Simulation summary

Q: What does r2SCAN give for Co substituting for Ni (site 1 of 2) in TiNi3 [C2/m] (1 in 27)?
A: The unit-cell edge length a is 8.770 Å, the length of lattice vector b is 5.044 Å, the unit-cell edge length c is 6.841 Å, the mean distance between the dopant and its 12 nearest neighbours is 2.518 Å and the atomic volume change ΔΩ/Ω_0 is -0.125 %.

Task: estimate the r2SCAN result for a Cr-on-Mo substitution (next to 6 Se) in a sheet of NbMo2Se4Te2 (1 in 6) (remark: doubtful: the cells may differ in a second way, such as a distortion that only some of them made, so their differences needn't come from the stated change).
Answer: unit-cell edge length a 3.375 Å, length of lattice vector b 17.87 Å, height difference Δz between the highest and lowest atoms 3.908 Å and per-atom area change ΔA/A_0 0.006 %

Task: estimate the r2SCAN result for SrYAgSe3 [P21/m].
Answer: unit-cell edge length a 8.468 Å, length of lattice vector b 4.168 Å and unit-cell edge length c 9.285 Å

Q: What does r2SCAN give for Mg2HgZn2Se5 [Cm]?
A: The unit-cell edge length a is 7.181 Å, the length of lattice vector b is 4.146 Å and the unit-cell edge length c is 17.25 Å.

Task: estimate the r2SCAN result for a Sn-on-Al substitution (site 4 of 6) in Al3As2Sb [Pm] (1 in 12).
Answer: unit-cell edge length a 7.205 Å, length of lattice vector b 4.187 Å, unit-cell edge length c 10.19 Å, mean distance between the dopant and its 4 nearest neighbours 2.711 Å and atomic volume change ΔΩ/Ω_0 2.668 %

Q: What does r2SCAN give for Nb3Bi [Pm-3n]?
A: The unit-cell edge length a is 5.352 Å.
Experiment gives Nb3Bi (Pm-3n) a = 5.32 Å (powder).

Q: What does r2SCAN give for LaYAsSb [R3m]?
A: The unit-cell edge length a is 4.374 Å and the unit-cell edge length c is 21.56 Å.

Q: What does r2SCAN give for Na2BiInSe4 [P2/m]?
A: The unit-cell edge length a is 7.121 Å, the length of lattice vector b is 4.098 Å and the unit-cell edge length c is 7.400 Å.

Q: What does r2SCAN give for Ga substituting for Ge in Li2BaCd2Ge2 [R-3m] (1 in 8)?
A: The unit-cell edge length a is 4.599 Å, the unit-cell edge length c is 26.32 Å, the mean distance between the dopant and its 10 nearest neighbours is 3.060 Å and the atomic volume change ΔΩ/Ω_0 is 0.379 %.

Q: What does r2SCAN give for Sc4Ag2InAl [R-3m]?
A: The unit-cell edge length a is 4.882 Å, the unit-cell edge length c is 23.98 Å, the density ρ is 5.410 g/cc, the nearest-neighbor distance averaged over all atoms is 2.928 Å and the smallest interatomic separation is 2.895 Å.

Task: estimate the PBEsol result for a (110) film of MgAgBi (about 12 Å thick).
Answer: unit-cell edge length a 4.692 Å, length of lattice vector b 6.636 Å, nearest-neighbor distance averaged over all atoms 2.801 Å and height difference Δz between the highest and lowest atoms 9.816 Å

Task: estimate the r2SCAN result for Ba2PtPdGa6 [R-3m].
Answer: unit-cell edge length a 6.583 Å, unit-cell edge length c 17.91 Å, density ρ 7.369 g/cc, nearest-neighbor distance averaged over all atoms 2.689 Å and smallest interatomic separation 2.462 Å

Q: What does r²SCAN+rVV10 give for a Ga-on-Sn substitution (site 2 of 2) in NbMoSn2S8 [Pmm2] (1 in 4)?
A: The unit-cell edge length a is 3.410 Å, the length of lattice vector b is 12.01 Å, the unit-cell edge length c is 6.091 Å, the mean distance between the dopant and its 6 nearest neighbours is 2.561 Å and the atomic volume change ΔΩ/Ω_0 is -2.208 %.

Task: estimate the HSE06 result for Pb3Sn2Se2Te3 [R3m].
Answer: unit-cell edge length a 4.464 Å, unit-cell edge length c 54.69 Å, density ρ 7.387 g/cc, nearest-neighbor distance averaged over all atoms 3.121 Å and smallest interatomic separation 3.034 Å

Q: What does PBEsol give for Cl substituting for C in YMnC2 [P63/mmc] (1 in 16)?
A: The unit-cell edge length a is 3.377 Å, the unit-cell edge length c is 9.616 Å, the d_avg (doped site to nearest atom) is 2.302 Å and the atomic volume change ΔΩ/Ω_0 is 3.538 %.

Task: estimate the r2SCAN result for SiGe [P-6m2].
Answer: unit-cell edge length a 3.906 Å and unit-cell edge length c 19.35 Å

Q: What does r2SCAN give for Li substituting for Cu (next to 3 Ag and 9 Cu) in Co2AgCu [P3m1] (16.7% Li)?
A: The unit-cell edge length a is 2.623 Å, the unit-cell edge length c is 25.74 Å, the mean distance between the dopant and its 12 nearest neighbours is 2.665 Å and the atomic volume change ΔΩ/Ω_0 is 0.623 %.

Q: What does r2SCAN give for Pb5Sn2Se2Te5 [Cm]?
A: The unit-cell edge length a is 7.817 Å, the length of lattice vector b is 4.518 Å and the unit-cell edge length c is 25.94 Å.

Q: What does HSE06 give for fluorite-type radium fluoride?
A: The unit-cell edge length a is 6.400 Å, the density ρ is 6.689 g/cc, the nearest-neighbor distance averaged over all atoms is 2.771 Å and the mean interatomic distance between radium and its 8 nearest neighbouring atoms is 2.771 Å.
As measured, it has a = 6.368 Å (fluorite type) and a density of 6.75 g/cm³ (C1).

Task: estimate the PBEsol result for Hg3Zn2S5 [Cm].
Answer: unit-cell edge length a 6.906 Å, length of lattice vector b 3.987 Å and unit-cell edge length c 16.73 Å

Task: estimate the r2SCAN result for MgZr3N [Pmmm].
Answer: unit-cell edge length a 3.331 Å, length of lattice vector b 4.427 Å and unit-cell edge length c 6.488 Å

Q: What does r2SCAN give for YScCu2Ga2 [P-3m1]?
A: The unit-cell edge length a is 4.257 Å and the unit-cell edge length c is 6.798 Å.

Q: What does r2SCAN give for Co2ZrSi2 [I4/mmm]?
A: The unit-cell edge length a is 3.719 Å and the unit-cell edge length c is 9.604 Å.

Q: What does r2SCAN give for an As-on-S substitution in Cu2GeS2Te [Imm2] (1 in 10)?
A: The unit-cell edge length a is 3.928 Å, the length of lattice vector b is 11.53 Å, the unit-cell edge length c is 5.570 Å, the mean distance between the dopant and its 4 nearest neighbours is 2.359 Å and the atomic volume change ΔΩ/Ω_0 is 0.789 %.